Calculated properties

- Fr2Ag3Au3S4 [P-1]: hybrid DFT (HSE06) computed VBM–CBM gap 2.5 eV
- alumina [R3m]: DFT (LDA) computed VBM–CBM gap 4.4 eV [experiment: Al2O3 (corundum (alpha), R-3c): optical gap 8.8 eV (300 K, optical spectroscopy)]
- CsKNaAs [P-3m1]: DFT (r2SCAN) computed VBM–CBM gap 0.7 eV
- gupeiite (triiron silicide), -3.6% uniaxial strain along [110], other dimensions held: hybrid DFT (HSE06) computed VBM–CBM gap 0.0 eV [experiment: unstrained Fe3Si (Fm-3m): band gap 0 eV (metallic, no gap)]
- VWTi2Si4 [Pmm2]: HISS computed VBM–CBM gap 0.0 eV
- Ti3Fe2Pd [P4/mmm]: DFT (LDA) computed VBM–CBM gap 0.0 eV
- TiTa2CN2 [P3m1]: hybrid DFT (HSE06) computed VBM–CBM gap 0.0 eV
- ordered Mg0.75Cd0.25O [Pmmm]: LDA (VWN) computed VBM–CBM gap 1.8 eV
- CaTl2I4 [C2/m], at 1 GPa: Hartree-Fock computed VBM–CBM gap 8.8 eV
- vanadium ditelluride [R3m], on the lattice of TaTe2: hybrid DFT (HSE06) computed VBM–CBM gap 0.0 eV
- LaAuSi [P63/mmc]: HSE12 computed VBM–CBM gap 0.0 eV
- GeSi3 [P3m1], at 8 GPa: DFT (r2SCAN) computed VBM–CBM gap 0.4 eV
- AlBP2 [Pmc21]: DFT (PBEsol) computed VBM–CBM gap 0.2 eV
- ordered GeS0.75Te0.25 [C2/m]: hybrid DFT (HSE06) computed VBM–CBM gap 0.5 eV
- TiMoGeC3 [P3m1], -0.8% biaxial strain in the (0001) plane: DFT (r2SCAN) computed VBM–CBM gap 0.0 eV
- Ti2TaPb [P4/mmm]: PBEsol+DMFT computed VBM–CBM gap 0.0 eV
- ordered Ba0.5Ca0.5Se [R-3m]: r²SCANh computed VBM–CBM gap 2.8 eV
- NbNi2Cu [P4/mmm], on the lattice of NbIr2Cu: TPSS computed VBM–CBM gap 0.0 eV
- PbSnTe2 [R3m], +2.4% uniaxial strain along [1-100]: hybrid DFT (HSE06) computed VBM–CBM gap 0.7 eV
- MgCu2SnTeSe3 [Cm]: SOGGA11-X computed VBM–CBM gap 2.7 eV
- Nb4Ni [Fmmm]: hybrid DFT (HSE06) computed VBM–CBM gap 0.0 eV
- BaBO3 [P1], at 4.5 GPa: DFT (r2SCAN) computed VBM–CBM gap 3.9 eV
- PtAu3 [P4/mmm], on the lattice of NiAu3: HSE12s computed VBM–CBM gap 0.0 eV
- RbNaSe [P4/nmm]: CAM-B3LYP computed VBM–CBM gap 5.5 eV